rSCAN gives rock-salt potassium iodide a V/N of 44.5 A^3/atom. In experiments on it, the volume is 43.78 Å³/atom (diffraction).
PBE+D3(BJ) predicts that 1T-SnSe2 (P-3m1) (-0.75% uniaxial strain along [1-100]) has a theoretical E$_{gap}$ of 0.31 eV. In experiments on SnSe2 (P-3m1), the band gap is 1.0 eV (n-type).
MACE-MPA-0 (machine-learned potential) gives ordered Ta$_{0.25}$Nb$_{0.75}$O$_{2}$ (Pmmm, No. 47) (+1.5% biaxial strain parallel to (001)) a V/N of 12.4 A^3/atom.
PET-MAD-S 1.6+D3(BJ) (machine-learned potential) predicts that ordered Hf$_{0.5}$Zr$_{0.5}$S$_{2}$ (P2/m, No. 10) has a V/N of 22.6 A^3/atom.
DFT-PBE predicts that wurtzite copper(I) chloride (P6$_{3}$mc, No. 186) (+3% biaxial strain parallel to (0001)) has a strain energy E$_{s}$ of 5.979 meV/atom and an average in-plane stress (tensile positive) of 1.990 GPa.
PBE+U gives V$_{2}$MnBa$_{3}$O$_{9}$ (P6$_{3}$/mmc, No. 194) a net magnetic moment μ of 0.33 μB/atom.
r2SCAN+D3(BJ) gives In3GaSe2S2 (R3m) a V/N of 26.6 A^3/atom.
DFT-PBEsol gives NdPd₂Si₂ (I4/mmm) (+2.4% biaxial strain parallel to (001), zero out-of-plane strain) (remark: doubtful: the run may have ended in a false, metastable or unconverged electronic or spin state) a net magnetic moment μ of 0.68 μB/atom.
PET-OMat-S (machine-learned potential) gives NbRuTiN$_{3}$ (P3m1, No. 156) a Voigt–Reuss–Hill shear modulus of 84.83 GPa, a Young's modulus (Voigt–Reuss–Hill average) of 228.5 GPa, an elastic constant C$_{11}$ of 455.3 GPa, an elastic constant C$_{12}$ of 197.4 GPa, an elastic constant C$_{13}$ of 178.7 GPa and an elastic constant C$_{33}$ of 285.7 GPa.
DFT-PBE predicts that ordered Ta$_{2.5}$Nb$_{2.5}$Si$_{3}$ (I-4, No. 82) has a formation energy per atom of -0.65 eV per atom.
DFT-PBEsol gives Hf$_{5}$SiN$_{8}$ (R-3m, No. 166) (at 5 GPa) a m$_{e}$* of 0.32 mₑ.
PET-MAD-S 1.6 (machine-learned potential) predicts that LiNaB$_{2}$F$_{8}$ (Amm2, No. 38) has a lowest zone-center optical phonon frequency (negative if imaginary) of -28.94 cm^-1.
SevenNet-0 (machine-learned potential) predicts that Hg$_{3}$Cd$_{3}$S$_{4}$Se$_{2}$ (Cm, No. 8) has a lowest zone-center optical phonon frequency (negative if imaginary) of 18.91 cm^-1.
DFT-r2SCAN predicts that ScMg$_{2}$PO$_{2}$ (I4/mmm, No. 139) (at 4 GPa) has a V/N of 13.1 A^3/atom.
rigid-ion Morse (force field) predicts that ordered Sn$_{0.5}$Si$_{0.5}$O$_{2}$ (P-3m1, No. 164) has a Voigt–Reuss–Hill shear modulus of 26.78 GPa, a Young's modulus (Voigt–Reuss–Hill average) of 73.23 GPa, an elastic constant C$_{11}$ of 120.9 GPa, an elastic constant C$_{12}$ of 64.16 GPa, an elastic constant C$_{13}$ of 70.32 GPa and an elastic constant C$_{33}$ of 201.4 GPa.
DFT-r2SCAN gives nickel beryllide (Pm-3m, No. 221) a density of states within about 0.2 eV of the Fermi energy of 0.445 states/eV per atom and an average Fermi velocity of 4.309 10⁵ m/s.
DFT-PBE predicts that Ga7P4As3 (R3m) has a V/N of 22.0 A^3/atom.
PBE+D3(BJ)+SOC predicts that ordered In$_{0.75}$Ga$_{0.25}$P (P-4m2, No. 115) (+1.6% (001) biaxial strain, out-of-plane dimension fixed) has a theoretical E$_{gap}$ of 0.51 eV. Experiment gives In0.75Ga0.25P (P63mc) a band gap of 1.6 eV (nanostructure, 10 K, photoluminescence assigned to band-to-band emission).
DFT-PBE gives ordered W$_{0.5}$Mo$_{0.5}$Si$_{2}$ (C2/m, No. 12) (+1.5% biaxial strain parallel to (001)) a density of states within about 0.2 eV of the Fermi energy of 0.106 states/eV per atom, a strain energy E$_{s}$ of 9.137 meV/atom and an average in-plane stress (tensile positive) of 7.022 GPa.
GW (G0W0@PBEsol) gives MoSTe (R3m) (+2.4% biaxial strain in the (0001) plane) a theoretical lowest direct band-gap energy E$_{dir}$ of 1.535 eV.
rSCAN gives LaYAl2O6 (Imm2) (remark: doubtful: it includes the strain energy of another functional's geometry) a formation energy per atom of -3.68 eV per atom.
DFT-PBEsol gives PbSn4Se5 (I4/mmm) (-1.6% biaxial strain in the (001) plane) a strain component in the direction normal to (001) of 0.266 %.
DFT (LDA) predicts that Al$_{3}$GaB$_{4}$N$_{8}$ (Pmm2, No. 25) has a m$_{e}$* of 0.73 mₑ.
DFT-PBE predicts that SrFe2AuGe (P4/nmm) has a largest single-site spin moment (m$_{max}$) of 2.500 μ_B.
DFT (LDA) predicts that Ni$_{3}$Mn$_{3}$SbP$_{2}$ (P-6, No. 174) (lattice parameters set to Mn$_{3}$Ni$_{3}$AsP$_{2}$ values) has a density of states within about 0.2 eV of the Fermi energy of 0.658 states/eV per atom, an electron spin polarization in an energy window around E$_{F}$ of -48.61 % and a largest single-site spin moment (m$_{max}$) of 2.564 μ_B.
DFT-PBE predicts that Pd$_{3}$LaB (Pm-3m, No. 221) (at 8 GPa) has a theoretical E$_{gap}$ of 0.00 eV.
DFT-PBE gives TaAlPb$_{2}$O$_{6}$ (P4/mmm, No. 123) a theoretical lowest direct band-gap energy E$_{dir}$ of 1.478 eV.
DFT-r2SCAN gives GaCaLi (P-6m2, No. 187) (-1.6% biaxial strain parallel to (0001)) a strain component in the direction normal to (0001) of 0.979 %.
DFT-PBEsol predicts that Zr$_{5}$HfN$_{6}$ (P2/m, No. 10) (+2.4% biaxial strain parallel to (001)) has a cell parameter a of 5.700 Å, a lattice constant b of 3.289 Å, a c-axis length of 7.719 Å, a volumetric mass density of 8.246 g/cc, an avg. NN distance r$_{NN}$ of 2.277 Å and a distance from zirconium to the closest atom in its first coordination shell of 2.279 Å.
PET-MAD-S 1.6 (machine-learned potential) predicts that TaNb3P4 (Pmm2) has a formation energy per atom of -0.87 eV per atom.
PET-MAD-S 1.6+D3(BJ) (machine-learned potential) predicts that ordered ZrBr$_{1.5}$Cl$_{2.5}$ (P1, No. 1) (+2% (001) biaxial strain, out-of-plane dimension fixed) has a strain energy E$_{s}$ of 2.220 meV/atom and an average in-plane stress (tensile positive) of 0.559 GPa.
DFT-PBE gives Pt2AgCu5 (Cmmm) (+1.5% biaxial strain in the (010) plane) a strain energy E$_{s}$ of 2.394 meV/atom and an average in-plane stress (tensile positive) of 1.779 GPa.